crystal	symmetry	system	theory	result	lab value
orthorhombic yttrium aluminum silicide Y2AlSi2	Immm, orthorhombic	-	PBEsol	cell parameter a 4.051 Å; unit-cell parameter b 5.652 Å; c lattice constant 8.661 Å; mass density 4.370 g cm⁻³; average distance from each atom to its closest neighbor 2.663 Å; shortest interatomic distance 2.385 Å	a = 4.05, b = 5.748, c = 8.663 Å (single crystal, single-crystal X-ray diffraction, on the paper's own axes)
rhombohedral ordered Sc0.8Al0.2N	R-3m, rhombohedral	Cd-on-Al substitution, 1 out of 4	PBEsol	cell parameter a 3.143 Å; c lattice constant 38.09 Å; average of the 6 shortest interatomic distances from the doping site 2.281 Å; ΔV_atom/V_atom 2.252 %	-
trigonal ordered Mg0.25Cd0.25Zn0.5O	P3m1, trigonal	-	PBE	cell parameter a 3.359 Å; c lattice constant 21.97 Å	-
hexagonal intermetallic Na2MgSn	P63/mmc, hexagonal	ε_biaxial = +1.5%, strain plane (0001)	PBEsol	cell parameter a 5.095 Å; c lattice constant 9.915 Å	unstrained Na2MgSn (P63/mmc): a = 5.049, c = 10.095 Å (293 K, diffraction)
GaAl3	Cmmm	Hg substituting for Al (next to 8 Al and 4 Ga), 1 in 24	PBEsol	cell parameter a 5.681 Å; unit-cell parameter b 8.167 Å; c lattice constant 2.867 Å; average of the 12 shortest interatomic distances from the doping site 2.912 Å; ΔV_atom/V_atom 1.434 %	-
MoSi	P213	Bi substituting for Si, 6.25% Bi	r2SCAN	cell parameter a 4.904 Å; average of the 13 shortest interatomic distances from the doping site 2.912 Å; ΔV_atom/V_atom 2.680 %	-
SbTe2	P-3m1	-	PBEsol	cell parameter a 4.383 Å; c lattice constant 5.543 Å	-
rock-salt indium monoselenide	Fm-3m, cubic	-	PBEsol	cell parameter a 5.804 Å; mass density 6.582 g cm⁻³; average distance from each atom to its closest neighbor 2.902 Å; mean Se–neighbor distance (6 nearest neighbors) 2.902 Å	InSe (phase not stated): density 5.55 g/cm³
hexagonal intermetallic LiZn3	P63/mmc, hexagonal	-	r2SCAN	cell parameter a 5.435 Å; c lattice constant 4.312 Å	-
WGeSi	P4/mmm	-	PBEsol	cell parameter a 3.255 Å; c lattice constant 8.008 Å; mass density 11.14 g cm⁻³; average distance from each atom to its closest neighbor 2.628 Å; shortest interatomic distance 2.570 Å	-
monoclinic ordered Hf0.5Ti0.5B	P21/m, monoclinic	-	PBE	cell parameter a 4.759 Å; unit-cell parameter b 3.146 Å; c lattice constant 6.364 Å	-
monoclinic intermetallic PdNi	C2/m, monoclinic	Ag-on-Ni substitution, 8.33% Ag doping	PBEsol	cell parameter a 8.800 Å; unit-cell parameter b 2.676 Å; c lattice constant 4.484 Å; average of the 12 shortest interatomic distances from the doping site 2.674 Å; ΔV_atom/V_atom 2.095 %	-
orthorhombic lithium lanthanum gold oxide LiLa4AuO8	Cmmm, orthorhombic	Ba-on-La substitution (site 2 of 2), 1 out of 8	PBEsol	cell parameter a 5.722 Å; unit-cell parameter b 12.55 Å; c lattice constant 5.735 Å; average of the 4 shortest interatomic distances from the doping site 2.564 Å; ΔV_atom/V_atom 2.421 %	-
zinc-blende indium phosphide	F-43m, cubic	-	LDA	cell parameter a 5.834 Å	a = 5.869 Å (zincblende, table headed low temperature)
wurtzite AlN	P63mc	C substituting for N, 25% C	r2SCAN	cell parameter a 3.107 Å; c lattice constant 5.189 Å; average of the 4 shortest interatomic distances from the doping site 1.997 Å; ΔV_atom/V_atom 4.452 %	-
trigonal GeBi2Sb2Te7	P3m1, trigonal	Pb-on-Bi substitution (site 1 of 2), 1 out of 6	rev-vdW-DF2	cell parameter a 4.336 Å; c lattice constant 23.72 Å; average of the 6 shortest interatomic distances from the doping site 3.212 Å; ΔV_atom/V_atom -0.379 %	-
monoclinic In6Te3Se2S	Cm, monoclinic	-	PBE+D3(BJ)	cell parameter a 7.187 Å; unit-cell parameter b 12.45 Å; c lattice constant 8.749 Å; mass density 5.565 g cm⁻³; average distance from each atom to its closest neighbor 2.709 Å; ∠(a, c) of the conventional cell 105.8 deg	-
rhombohedral BiSnSbTe4	R3m, rhombohedral	-	rev-vdW-DF2	cell parameter a 4.404 Å; c lattice constant 41.70 Å	-
orthorhombic iridium platinum silicide IrPtSi2	Pmn21, orthorhombic	-	r2SCAN	cell parameter a 3.549 Å; unit-cell parameter b 5.449 Å; c lattice constant 6.051 Å; mass density 12.59 g cm⁻³; average distance from each atom to its closest neighbor 2.403 Å; shortest interatomic distance 2.403 Å	-
hexagonal ZrSiC2	P63mc, hexagonal	-	PBE	cell parameter a 3.377 Å; c lattice constant 10.94 Å	-
CuPt-ordered Ga0.5Al0.5As	R3m, rhombohedral	Si-on-Ga substitution, 1 out of 7	PBEsol	cell parameter a 4.013 Å; c lattice constant 19.64 Å; average of the 4 shortest interatomic distances from the doping site 2.404 Å; ΔV_atom/V_atom -0.025 %	-
C2P2Te	-	2D sheet	PBEsol	cell parameter a 2.990 Å; unit-cell parameter b 5.158 Å; average distance from each atom to its closest neighbor 1.983 Å; out-of-plane distance between the outermost atoms 6.310 Å; mean P–neighbor distance (3 nearest neighbors) 1.881 Å	-
triclinic GeSiN2O	P1, triclinic	-	r2SCAN	cell parameter a 4.985 Å; unit-cell parameter b 5.362 Å; c lattice constant 5.362 Å	-
B11 CuTi	-	-	PBE	cell parameter a 3.128 Å; c lattice constant 5.921 Å; mass density 6.388 g cm⁻³; average distance from each atom to its closest neighbor 2.609 Å; shortest interatomic distance 2.573 Å	a = 3.108, c = 5.887 Å (γ, tetragonal); CuTi (amorphous): density 6.25 g/cm³